tetragonal AlPO4 in I-4, no. 82 | r2SCAN meta-GGA | atomic volume 15.4 Å3/atom; vs measured: volume = 12.94 Å³/atom (diffraction)
cubic intermetallic ZrAl2 in Fd-3m, no. 227 | r2SCAN meta-GGA | mean E_vac for a set of vacancies 1.85 eV
hexagonal Nb2SiC in P63/mmc, no. 194 | r2SCAN meta-GGA | bulk modulus 217 GPa
ErCo3Ni2 in P6/mmm | r2SCAN meta-GGA | density ρ 9.53 g/cm^3 | energy above the convex hull of competing phases 53 meV/atom | DOS(EF) 0.96 per eV per atom
rhombohedral BiAl(BO3)2 in R-3, no. 148 | HSE06 hybrid DFT | total magnetic moment per atom 0.00 μB per atom
orthorhombic PdSe2 | r²SCAN+rVV10 | E_f -0.31 eV per atom
orthorhombic Mo36CuGa18C18 (molybdenum copper gallium carbide) in Amm2, no. 38, nonmagnetic calculation | r2SCAN meta-GGA | density ρ 8.60 g/cm^3 | atomization energy per atom 5.51 eV per atom | DOS(EF) 0.499 per eV per atom
cubic Sc32PtSb31 (scandium platinum antimonide) in Im-3m, no. 229, nonmagnetic calculation | r2SCAN meta-GGA | atomic volume 23.5 Å3/atom
filled β-Mn-type Mo3Pt2N | r2SCAN meta-GGA | atomic volume 13.4 Å3/atom
LiYF4 in I41/a | an optimally tuned hybrid with spin-orbit coupling | computed bandgap energy 13.44 eV; vs measured: band gap = 10.3 eV (scheelite, single crystal)
NiAs-type CuSn in P63/mmc, (11-22) surface, sites: 1 | RPA, on RPBE's structures | RPA adsorption energy of H 0.17 eV | RPA adsorption energy of O 0.52 eV | RPA adsorption energy difference ΔE_H* − ΔE_O* -0.35 eV
Nb3SeS3 in P21/m | r2SCAN meta-GGA | shear modulus G 51 GPa | Young's modulus of elasticity 129 GPa